Computed values

[LDA] Na4CaCS [P-6m2, hexagonal]: N(E) within ~0.4 eV of EF = 0.123 states/eV per atom
[GGA-PBEsol] (110) NbNi2In surface [P4/mmm, tetragonal], 6.6 Å thick: WF = 4.4 eV
[LDA] Ga3AlB2AsSb5 [Cm]: density ρ = 5.610 g/cc, average nearest-neighbor distance = 2.357 angstrom, a = 20.92 angstrom, b = 4.012 angstrom, c lattice constant = 7.030 angstrom, ∠(a, c) of the conventional cell = 109.2 degrees
[PET-OMat-S (machine-learned potential)] (10-10) L11 CoPt surface [R-3m, rhombohedral], 5.4 Å thick: surface energy per unit area = 2.1 J m⁻²
[PET-OMat-S (machine-learned potential)] half-Heusler TaFeSb [F-43m], (110) surface, 10.4 Å film: surface energy per unit area = 1.8 J m⁻²
[HSE03] Zr2TiGeO8 [Pmmm, orthorhombic]: computed electronic band gap = 2.8 eV
[PBEsol+D3(BJ)] (110) GeS2-II surface, 13.8 Å thick (remark: doubtful: it includes the strain energy of another functional's geometry): surface energy per unit area = 0.8 J m⁻²
[GGA-PBE] Hg2ZnTe2S [Cm]: isotropic shear modulus μ (Hill approximation) = 16.58 GPa, E_VRH = 43.85 GPa, highest Gamma-point phonon wavenumber of the calculated cell = 274.6 cm⁻¹, formation energy referenced to the Imm2 phases of Hg2ZnTe3 and Hg2ZnS3 = 17.39 meV/atom, Poisson's ratio from the Hill-averaged bulk and shear moduli = 0.323, longitudinal wave speed cL in a polycrystal = 3.053 km s⁻¹
[GGA-PBE] (110) Ni3In2Bi2 surface [C2/m, monoclinic], 11.9 Å thick: average nearest-neighbor distance = 2.613 angstrom, vertical distance between the film's topmost and bottommost nuclei = 10.94 angstrom, shortest interatomic distance = 2.567 angstrom
[PET-OMat-S (machine-learned potential)] WMoSeTe2S [P3m1, trigonal] (remark: doubtful: it includes the strain energy of another functional's geometry): formation energy referenced to the P3m1 phases of WMoSeTe3 and WMoSeS3 = 38.82 meV/atom
[rigid-ion Morse (force field)] (100) ZrTi3O8 surface [Cmmm, orthorhombic], 9.9 Å thick: surface energy per unit area = 1.8 J m⁻²
[GGA-PBE] (010) InGaAlAs3 surface [Imm2, orthorhombic], 8.3 Å thick: EA = 3.9 eV
[GGA-PBE] (010) monoclinic Cu2SnS3 surface, 16.9 Å thick (remark: doubtful: it includes the strain energy of another functional's geometry): surface energy per unit area = 0.4 J m⁻²
[GGA-PBEsol] PdNi5 [C2/m, monoclinic], substitutional Co on the Ni site (Co_Ni) (next to 9 Ni and 3 Pd), 1-in-30 replacement: a = 8.288 angstrom, b = 2.541 angstrom, c lattice constant = 7.015 angstrom, avg. dopant–NN distance (12 neighbors) = 2.521 angstrom, atomic volume change ΔΩ/Ω0 = 0.034 %
[GGA-PBE] (11-20) PtCuAl3 surface [P3m1, trigonal], 6.4 Å thick: average nearest-neighbor distance = 2.503 angstrom, vertical distance between the film's topmost and bottommost nuclei = 4.423 angstrom, shortest interatomic distance = 2.465 angstrom
[HSE06@PBE] Sn2Ge2S3Te [Pm, monoclinic], two-dimensional crystal, 2-layer (remark: doubtful): ionization energy = 4.7 eV
[GGA-PBEsol] BiSb3Te4Se2, two-dimensional crystal (remark: doubtful): EA = 4.4 eV
[LDA] MoCr2Si6 [C222, orthorhombic], neutral Cr-on-Mo antisite defect (Cr_Mo), relative to the pure elements, supercell of 36 atoms (remark: doubtful: it includes the strain energy of another functional's geometry): ΔEf = 0.4 eV
[r2SCAN+D3(BJ)] CdI2-type MgBr2 [P-3m1], sheet, 2 layers: EA = 2.2 eV
[GGA-PBE] alpha-Ti, substitutional Hf (Hf_Ti), 1-in-36 replacement: N(E) within ~0.4 eV of EF = 1.262 states/eV per atom
[PET-OMat-S (machine-learned potential)] Al2In2PAs2Sb [Cmmm] (remark: doubtful: the cell and its end members may not have kept one structure): formation energy referenced to the Cmmm phases of In4PAs2Sb and Al4PAs2Sb = 71.06 meV/atom
[HSE06@PBE] In4Te5S [Cm, monoclinic], neutral vacant Te site (Va_Te) (site 3 of 3), periodic cell with 30 atoms: computed widest gap in the density of states around EF = 1.538 eV, computed energy separation between the highest filled and lowest empty states = 1.538 eV
[GGA-PBE] Na3Ta2SbO9 [P-3m1, trigonal] (remark: doubtful): reciprocal of the direction-averaged inverse hole effective mass = 1.505 m₀
[LDA] L12 Ni3Fe [Pm-3m, cubic]: magnetic moment per atom = 1.2 μB/atom; vs experiment: saturation moment per atom = 1.183 μB (magnetic induction)
[GGA-PBEsol] Ge3Si3N8 [Pm, monoclinic], neutral vacant Ge site (Va_Ge) (site 1 of 3), relative to the pure elements, supercell of 28 atoms: ΔEf = 9.2 eV
[RPBE+D3] In2SeS [R3m, rhombohedral], two-dimensional crystal, 2-layer (remark: doubtful): EA = 4.3 eV
[GGA-PBE] Pb4Ti2Sb2O13 [Imm2, orthorhombic], neutral vacant Sb site (Va_Sb), periodic cell with 42 atoms: largest single-site spin moment (m_max) = 0.210 μB
[MACE-MPA-0 (machine-learned potential)] AgCuAl [I4mm, tetragonal]: bulk modulus = 98 GPa
[r²SCAN] (0001) hexagonal MoSi2 surface, 6.6 Å thick (remark: doubtful: it includes the strain energy of another functional's geometry): surface energy per unit area = 2.2 J m⁻²
[GGA-PBEsol] Pt3NiAl4 [R3, rhombohedral], neutral H interstitial defect (H_i), relative to the pure elements, supercell of 32 atoms: ΔEf = 0.5 eV
[MACE-MPA-0+D3(BJ) (machine-learned potential)] SnPtS2Se2 [Pm, monoclinic] (remark: without LO-TO splitting): highest Γ-point phonon frequency = 301 cm⁻¹
[PBE+D3(BJ)] Hf2SSeTe2 [P3m1], La substituting for Hf (site 2 of 4), 1 in 12: avg. dopant–NN distance (6 neighbors) = 3.241 angstrom, atomic volume change ΔΩ/Ω0 = 3.207 %